First-principles data

With DFT-PBEsol, we obtain for tetragonal ordered NaMg<sub>0.5</sub>Zn<sub>0.5</sub>As (P-4m2) (remark: without LO-TO splitting) a highest Γ-point phonon frequency of 283 1/cm.
Calculations on rhombohedral intermetallic BaMgAu<sub>2</sub> (R-3m) with DFT-PBEsol yield an electronic density of states near the Fermi level (within about 0.2 eV) of 0.483 states/eV per atom, an average v<sub>F</sub> of 6.249 10⁵ m/s, a G<sub>Hill</sub> of 22.26 GPa, a Young's modulus E in the Hill approximation of 57.87 GPa, an elastic modulus C<sub>11</sub> of 92.31 GPa and an elastic modulus C<sub>12</sub> of 41.69 GPa.
With DFT (LDA), we obtain for tetragonal intermetallic Ru<sub>4</sub>PtAl<sub>5</sub> (P4/mmm) an E<sub>f</sub> of -0.7 eV atom⁻¹.
Calculations on cubic intermetallic SrPt<sub>4</sub>Ag (F-43m) with DFT-PBEsol yield an E<sub>f</sub> of -0.4 eV atom⁻¹.
With PBEsol on HSE06 bands + spin-orbit coupling, we obtain for hexagonal YN (yttrium nitride) (P6<sub>3</sub>/mmc) (applied [1-100]–[11-20] shear of +4.5%) an electron mobility averaged over all directions at room temperature of 160.3 cm²/Vs and a hole mobility at room temperature averaged over x, y and z of 136.9 cm²/Vs. In experiments on YN (Fm-3m), the electron mobility is 10.4 cm²/(V s) (film, 7.7e+19 carriers per cm³, 298 K, Hall mobility).
With AK13, we obtain for rhombohedral ordered K<sub>0.5</sub>Li<sub>0.5</sub>Se<sub>3</sub>At (R3) (remark: doubtful) a hole effective mass (harmonic mean over directions) of 0.811 m_e.
Calculations on half-Heusler LuNiSb (P = 12 GPa) with DFT-r2SCAN yield a lowest zone-center optical phonon frequency (negative if imaginary) of 185.8 1/cm, an average lattice thermal conductivity at room temperature of 20.75 W/(m K) and an average κ<sub>L</sub> at room temperature (isotopically pure) of 21.12 W/(m K). In experiments on LuNiSb (F-43m) at ambient pressure, the thermal conductivity is 5.9 W/(m K) (polycrystal, 300 K, less the electrons' part, laser flash).
With DFT (LDA), we obtain for cubic intermetallic MgMn<sub>4</sub>Sn (F-43m) a calculated energy band gap of 0.0 eV.
With vdW-DF3-opt2, we obtain for tetragonal ordered GaP<sub>0.25</sub>As<sub>0.5</sub>Sb<sub>0.25</sub> (P-42m) a V/N of 24 Å3/atom.
With DFT-PBEsol, we obtain for tetragonal CsAgS (cesium silver sulfide) (P4/nmm) (remark: doubtful) a one-third of the trace of the high-frequency dielectric tensor of 6.158 and a static refractive index n(0) averaged over directions of 2.482.
With DFT-r2SCAN, we obtain for rhombohedral KIrSe<sub>2</sub> (potassium iridium selenide) (R-3m) an E<sub>f</sub> of -0.8 eV atom⁻¹.
Calculations on monoclinic PbBiO<sub>2</sub>F (P2<sub>1</sub>/m) with r2SCANh yield a calculated lowest direct bandgap of 3.485 eV.
Calculations on monoclinic HfO<sub>2</sub> (hafnium oxide) (C2/m) with DFT-PBEsol yield an E<sub>f</sub> of -3.5 eV atom⁻¹. In the lab, HfO2 (hafnia) shows a formation enthalpy of -1113 kJ/mol, or -3.8457 eV/atom (298.15 K).
With DFT-HSE06, we obtain for tetragonal intermetallic Zr<sub>3</sub>ScAu<sub>4</sub> (I4mm) (remark: doubtful: the cell and its end members may not have kept one structure) a mixing enthalpy with respect to P4/nmm ZrAu and P4/nmm ScAu of 20.97 meV per atom.
Calculations on GaAl3N4 (C2/m) (at 8 GPa) with DFT-r2SCAN yield a lowest zone-center optical phonon frequency (negative if imaginary) of 214.7 1/cm, an average lattice thermal conductivity at room temperature of 34.50 W/(m K) and an average κ<sub>L</sub> at room temperature (isotopically pure) of 34.83 W/(m K).
Calculations on tetragonal intermetallic AuAg<sub>2</sub>Zn (I4/mmm) with TM yield an E<sub>f</sub> of -0.1 eV atom⁻¹.
With HISS, we obtain for orthorhombic intermetallic PtPd (Pmmn) a calculated energy band gap of 0.0 eV.
Calculations on W (Im-3m) (+2.25% uniaxial strain along [110], other dimensions held) with DFT-HSE06 yield a calculated energy band gap of 0.0 eV. When unstrained W (Im-3m) is measured, the band gap is 0 eV (a metal, no gap).
With DFT-r2SCAN, we obtain for NbNi6Al (P-6m2) a V/N of 11 Å3/atom.
Calculations on BaScSiF (P4/nmm) (+1.5% biaxial strain in the (100) plane) with DFT-HSE06 (remark: without LO-TO splitting) yield a highest Γ-point phonon frequency of 317 1/cm.
Calculations on rhombohedral ordered Ga<sub>0.2</sub>Al<sub>0.8</sub>As<sub>0.6</sub>P<sub>0.4</sub> (R3m) with PET-OMAD-S (machine-learned potential) yield an E<sub>f</sub> of -0.4 eV atom⁻¹.
With N12-SX, we obtain for orthorhombic Cu<sub>2</sub>In<sub>4</sub>SbPSe<sub>4</sub> (C222) a calculated lowest direct bandgap of 0.444 eV.
Calculations on rhombohedral Cd<sub>2</sub>Fe<sub>3</sub>Si (cadmium iron silicide) (R-3m) (+2.4% (0001) biaxial strain, out-of-plane dimension fixed) with DFT-HSE06 (remark: doubtful) yield a ΔE vs. the undeformed cell of 13.01 meV per atom.
With vdW-DF3-opt2, we obtain for hexagonal ordered W<sub>0.5</sub>Mo<sub>0.5</sub>S<sub>2</sub> (P-6m2) ((0001) in-plane biaxial strain of +1.5%) a ΔE vs. the undeformed cell of 6.574 meV per atom and a mean biaxial stress (tension positive) of 4.062 GPa.